Task: estimate the PET-OMAD-S (machine-learned potential) result for wurtzite CdSe in P63mc (+1.6% biaxial strain in the (11-20) plane).
Answer: Tr(κ_L)/3 at room temperature 8.455 W/(m K), phonon thermal conductivity κ_ph in the plane normal to c at room temperature 7.948 W/(m K), κ_ph ∥ c at room temperature 9.470 W/(m K) and isotopically pure lattice thermal conductivity κ_pure at room temperature, averaged over x, y and z 8.665 W/(m K)
Experiment gives CdSe (hexagonal, P63mc) a thermal conductivity of 6.9 W/(m K) (single crystal, along c, undoped). Experiment gives unstrained CdSe (P63mc) a thermal conductivity of 6.3 W/(m K) (300 K). Experiment gives unstrained CdSe (hexagonal, point group 6mm, P63mc) a thermal conductivity of 6.2 W/(m K) (single crystal, in the basal plane, 293 K).

Q: What does DFT (PBEsol) give for cubic AlP?
A: The Tr(κ_L)/3 at room temperature is 84.41 W/(m K) and the isotopically pure lattice thermal conductivity κ_pure at room temperature, averaged over x, y and z is 84.41 W/(m K).
In experiments on it, the thermal conductivity is 92 W/(m K) (sphalerite, 300 K).

Task: estimate the PET-MAD-S 1.6 (machine-learned potential) result for SrSc2O4 in Fd-3m, no. 227.
Answer: Tr(κ_L)/3 at room temperature 7.497 W/(m K) and isotopically pure lattice thermal conductivity κ_pure at room temperature, averaged over x, y and z 7.511 W/(m K)

Task: estimate the PET-MAD-S 1.6 (machine-learned potential) result for ordered Sn0.125Si0.875 in P-43m, no. 215.
Answer: Tr(κ_L)/3 at room temperature 43.51 W/(m K) and isotopically pure lattice thermal conductivity κ_pure at room temperature, averaged over x, y and z 48.13 W/(m K)

Q: What does PET-OMat-S+D3(BJ) (machine-learned potential) give for TiGeO4 in I41/a?
A: The Tr(κ_L)/3 at room temperature is 4.793 W/(m K), the phonon thermal conductivity κ_ph in the plane normal to c at room temperature is 5.671 W/(m K), the κ_ph ∥ c at room temperature is 3.036 W/(m K) and the isotopically pure lattice thermal conductivity κ_pure at room temperature, averaged over x, y and z is 4.822 W/(m K).

Q: What does r2SCAN meta-GGA give for zinc-blende BeS in F-43m?
A: The Tr(κ_L)/3 at room temperature is 153.7 W/(m K) and the isotopically pure lattice thermal conductivity κ_pure at room temperature, averaged over x, y and z is 166.6 W/(m K).

Q: What does r2SCAN meta-GGA give for Cd5HgSTe5 in P3m1, no. 156 (remark: doubtful)?
A: The Tr(κ_L)/3 at room temperature is 1.564 W/(m K), the phonon thermal conductivity κ_ph in the plane normal to c at room temperature is 1.728 W/(m K) and the isotopically pure lattice thermal conductivity κ_pure at room temperature, averaged over x, y and z is 1.576 W/(m K).

Q: What does PET-MAD-S 1.6+D3(BJ) (machine-learned potential) give for Rb2PdCl4 in P4/mmm?
A: The Tr(κ_L)/3 at room temperature is 0.933 W/(m K), the phonon thermal conductivity κ_ph in the plane normal to c at room temperature is 0.912 W/(m K), the κ_ph ∥ c at room temperature is 0.974 W/(m K) and the isotopically pure lattice thermal conductivity κ_pure at room temperature, averaged over x, y and z is 0.936 W/(m K).

Q: What does r2SCAN meta-GGA give for Mg5ZnO6 in P-6m2 (at 2 GPa)?
A: The Tr(κ_L)/3 at room temperature is 32.31 W/(m K), the phonon thermal conductivity κ_ph in the plane normal to c at room temperature is 31.20 W/(m K), the κ_ph ∥ c at room temperature is 34.53 W/(m K) and the isotopically pure lattice thermal conductivity κ_pure at room temperature, averaged over x, y and z is 33.83 W/(m K).

Q: What does PET-OMAD-S (machine-learned potential) give for chalcopyrite MgSiP2 in I-42d (at 1 GPa)?
A: The Tr(κ_L)/3 at room temperature is 14.72 W/(m K), the phonon thermal conductivity κ_ph in the plane normal to c at room temperature is 15.21 W/(m K), the κ_ph ∥ c at room temperature is 13.73 W/(m K) and the isotopically pure lattice thermal conductivity κ_pure at room temperature, averaged over x, y and z is 14.98 W/(m K).

Task: estimate the PET-OMAD-S+D3(BJ) (machine-learned potential) result for ordered Hf0.75Zr0.25Se2 in C2/m, no. 12.
Answer: Tr(κ_L)/3 at room temperature 2.289 W/(m K) and isotopically pure lattice thermal conductivity κ_pure at room temperature, averaged over x, y and z 2.309 W/(m K)

Q: What does r2SCAN meta-GGA give for greenockite (CdS)?
A: The Tr(κ_L)/3 at room temperature is 14.50 W/(m K), the phonon thermal conductivity κ_ph in the plane normal to c at room temperature is 14.08 W/(m K), the κ_ph ∥ c at room temperature is 15.33 W/(m K) and the isotopically pure lattice thermal conductivity κ_pure at room temperature, averaged over x, y and z is 15.25 W/(m K).
Experiment gives it a thermal conductivity of 20 W/(m K) (283 K, handbook value), a thermal conductivity of 14 W/(m K) (greenockite, in the basal plane) and a thermal conductivity of 16 W/(m K) (greenockite, along c).

Q: What does r2SCAN meta-GGA give for 4H-ZnS ([0001] axis strained uniaxially by +1.6%)?
A: The Tr(κ_L)/3 at room temperature is 28.49 W/(m K), the phonon thermal conductivity κ_ph in the plane normal to c at room temperature is 29.29 W/(m K), the κ_ph ∥ c at room temperature is 26.91 W/(m K) and the isotopically pure lattice thermal conductivity κ_pure at room temperature, averaged over x, y and z is 30.82 W/(m K).
When ZnS (cubic, F-43m) is measured, the thermal conductivity is 27 W/(m K) (single crystal, undoped). When unstrained ZnS (phase not stated) is measured, the thermal conductivity is 0.26 W/(cm K) (300 K). When unstrained ZnS (wurtzite, P63mc) is measured, the thermal conductivity is 27 W/(m K) (in the basal plane).

Q: What does DFT (PBEsol) give for MgGeN2 in R-3m, no. 166 ([11-20] axis strained uniaxially by +0.5%) (remark: doubtful)?
A: The Tr(κ_L)/3 at room temperature is 17.57 W/(m K) and the κ_ph ∥ c at room temperature is 14.53 W/(m K).

Task: estimate the PET-MAD-S 1.6 (machine-learned potential) result for cubic SrF2 in Fm-3m (+4.5% shear strain between [001] and [110]).
Answer: Tr(κ_L)/3 at room temperature 7.810 W/(m K) and isotopically pure lattice thermal conductivity κ_pure at room temperature, averaged over x, y and z 7.821 W/(m K)
Experiment gives unstrained SrF2 (cubic, Fm-3m) a thermal conductivity of 8.3 W/(m K) (single crystal, 300 K).

Q: What does PET-MAD-S 1.6+D3(BJ) (machine-learned potential) give for O3-type NaCoO2 ((0001) in-plane biaxial strain of -1%)?
A: The Tr(κ_L)/3 at room temperature is 47.75 W/(m K), the phonon thermal conductivity κ_ph in the plane normal to c at room temperature is 63.05 W/(m K), the κ_ph ∥ c at room temperature is 17.14 W/(m K) and the isotopically pure lattice thermal conductivity κ_pure at room temperature, averaged over x, y and z is 47.78 W/(m K).
Experimentally, unstrained NaCoO2 (R-3m) has a thermal conductivity of 37 W/(m K) (in the basal plane, 300 K).

Task: estimate the PET-MAD-S 1.6 (machine-learned potential) result for ordered AlAs0.5Sb0.5 in P3m1, no. 156 ((10-10) in-plane biaxial strain of -1.2%).
Answer: Tr(κ_L)/3 at room temperature 36.70 W/(m K), phonon thermal conductivity κ_ph in the plane normal to c at room temperature 39.19 W/(m K), κ_ph ∥ c at room temperature 31.73 W/(m K) and isotopically pure lattice thermal conductivity κ_pure at room temperature, averaged over x, y and z 37.38 W/(m K)

Q: What does DFT (PBEsol) give for ordered In0.625Ga0.375Sb in I-4m2, no. 119?
A: The Tr(κ_L)/3 at room temperature is 9.122 W/(m K), the phonon thermal conductivity κ_ph in the plane normal to c at room temperature is 8.960 W/(m K), the κ_ph ∥ c at room temperature is 9.447 W/(m K) and the isotopically pure lattice thermal conductivity κ_pure at room temperature, averaged over x, y and z is 9.172 W/(m K).

Task: estimate the PET-MAD-S 1.6 (machine-learned potential) result for hafnon (HfSiO4) ([110] axis strained uniaxially by -3%).
Answer: Tr(κ_L)/3 at room temperature 21.29 W/(m K), phonon thermal conductivity κ_ph in the plane normal to c at room temperature 19.86 W/(m K), κ_ph ∥ c at room temperature 24.15 W/(m K) and isotopically pure lattice thermal conductivity κ_pure at room temperature, averaged over x, y and z 21.47 W/(m K)
Experiment gives unstrained HfSiO4 (I41/amd) a thermal conductivity of 11 W/(m K) (polycrystal, 295 K) and a thermal conductivity of 13.3 W/(m K) (polycrystal, 97.6% dense, 303 K, laser flash and hot disk).

Task: estimate the DFT (PBEsol) result for ordered Cd0.5Hg0.5S in P3m1, no. 156 ((2+2) SL).
Answer: Tr(κ_L)/3 at room temperature 2.272 W/(m K), phonon thermal conductivity κ_ph in the plane normal to c at room temperature 2.614 W/(m K) and isotopically pure lattice thermal conductivity κ_pure at room temperature, averaged over x, y and z 2.312 W/(m K)

Task: estimate the r2SCAN meta-GGA result for CdO in F-43m, no. 216 (at p = 3 GPa).
Answer: Tr(κ_L)/3 at room temperature 10.05 W/(m K) and isotopically pure lattice thermal conductivity κ_pure at room temperature, averaged over x, y and z 10.31 W/(m K)

Task: estimate the PET-OMat-S (machine-learned potential) result for Ge5Sn3 in P-4m2.
Answer: Tr(κ_L)/3 at room temperature 9.849 W/(m K), phonon thermal conductivity κ_ph in the plane normal to c at room temperature 11.46 W/(m K), κ_ph ∥ c at room temperature 6.636 W/(m K) and isotopically pure lattice thermal conductivity κ_pure at room temperature, averaged over x, y and z 10.43 W/(m K)

Task: estimate the PET-MAD-S 1.6+D3(BJ) (machine-learned potential) result for BeO in I4/m, no. 87 ((001) in-plane biaxial strain of +1.5%).
Answer: Tr(κ_L)/3 at room temperature 93.03 W/(m K), phonon thermal conductivity κ_ph in the plane normal to c at room temperature 75.81 W/(m K), κ_ph ∥ c at room temperature 127.5 W/(m K) and isotopically pure lattice thermal conductivity κ_pure at room temperature, averaged over x, y and z 93.34 W/(m K)
When unstrained BeO (P63mc) is measured, the thermal conductivity is 260 W/(m K) (ceramic, 293 K) and the thermal conductivity is 250 W/(m K) (substrate). When unstrained BeO (bromellite, P63mc) is measured, the thermal conductivity is 370 W/(m K) (in the basal plane).

Q: What does PET-OMat-S (machine-learned potential) give for Hf3SnO8 in P-43m, no. 215?
A: The Tr(κ_L)/3 at room temperature is 2.858 W/(m K) and the isotopically pure lattice thermal conductivity κ_pure at room temperature, averaged over x, y and z is 2.861 W/(m K).

Q: What does PET-OMat-S (machine-learned potential) give for NaSr4B3N6 in Im-3m, no. 229?
A: The Tr(κ_L)/3 at room temperature is 3.031 W/(m K) and the isotopically pure lattice thermal conductivity κ_pure at room temperature, averaged over x, y and z is 3.037 W/(m K).

Task: estimate the r2SCAN meta-GGA result for wurtzite MgTe in P63mc.
Answer: Tr(κ_L)/3 at room temperature 16.52 W/(m K), phonon thermal conductivity κ_ph in the plane normal to c at room temperature 15.61 W/(m K), κ_ph ∥ c at room temperature 18.34 W/(m K) and isotopically pure lattice thermal conductivity κ_pure at room temperature, averaged over x, y and z 17.48 W/(m K)

Q: What does PET-OMat-S (machine-learned potential) give for 2H-SiC?
A: The Tr(κ_L)/3 at room temperature is 431.0 W/(m K), the phonon thermal conductivity κ_ph in the plane normal to c at room temperature is 462.3 W/(m K), the κ_ph ∥ c at room temperature is 368.5 W/(m K) and the isotopically pure lattice thermal conductivity κ_pure at room temperature, averaged over x, y and z is 481.9 W/(m K).
In the lab, SiC (4H, P63mc) shows a thermal conductivity of 345 W/(m K) (single crystal, along c, 300 K, semi-insulating). In the lab, SiC (6H, P63mc) shows a thermal conductivity of 4.9 W/(cm K) (293 K, doping 1e17 cm-3). In the lab, SiC (hexagonal α, P63mc) shows a thermal conductivity of 490 W/(m K) (single crystal, in the basal plane, 298 K).

Q: What does PET-OMAD-S (machine-learned potential) give for AlBP2 in P3m1, no. 156 (at p = 3 GPa)?
A: The Tr(κ_L)/3 at room temperature is 60.53 W/(m K), the phonon thermal conductivity κ_ph in the plane normal to c at room temperature is 65.19 W/(m K), the κ_ph ∥ c at room temperature is 51.20 W/(m K) and the isotopically pure lattice thermal conductivity κ_pure at room temperature, averaged over x, y and z is 61.51 W/(m K).

Q: What does PET-OMat-S (machine-learned potential) give for CsYS2 in R-3m, no. 166?
A: The Tr(κ_L)/3 at room temperature is 2.939 W/(m K), the phonon thermal conductivity κ_ph in the plane normal to c at room temperature is 3.242 W/(m K), the κ_ph ∥ c at room temperature is 2.333 W/(m K) and the isotopically pure lattice thermal conductivity κ_pure at room temperature, averaged over x, y and z is 2.945 W/(m K).

Task: estimate the r2SCAN meta-GGA result for Rb2CdZnF6 in Fm-3m.
Answer: Tr(κ_L)/3 at room temperature 1.946 W/(m K) and isotopically pure lattice thermal conductivity κ_pure at room temperature, averaged over x, y and z 1.952 W/(m K)

Task: estimate the r2SCAN meta-GGA result for LiTiRhGe in F-43m, no. 216 (remark: doubtful: two programs disagree under PBEsol).
Answer: Tr(κ_L)/3 at room temperature 20.01 W/(m K) and isotopically pure lattice thermal conductivity κ_pure at room temperature, averaged over x, y and z 21.32 W/(m K)

Task: estimate the r2SCAN meta-GGA result for Ag4TiTe4 in I-42m (remark: doubtful).
Answer: Tr(κ_L)/3 at room temperature 0.776 W/(m K), phonon thermal conductivity κ_ph in the plane normal to c at room temperature 0.883 W/(m K), κ_ph ∥ c at room temperature 0.563 W/(m K) and isotopically pure lattice thermal conductivity κ_pure at room temperature, averaged over x, y and z 0.779 W/(m K)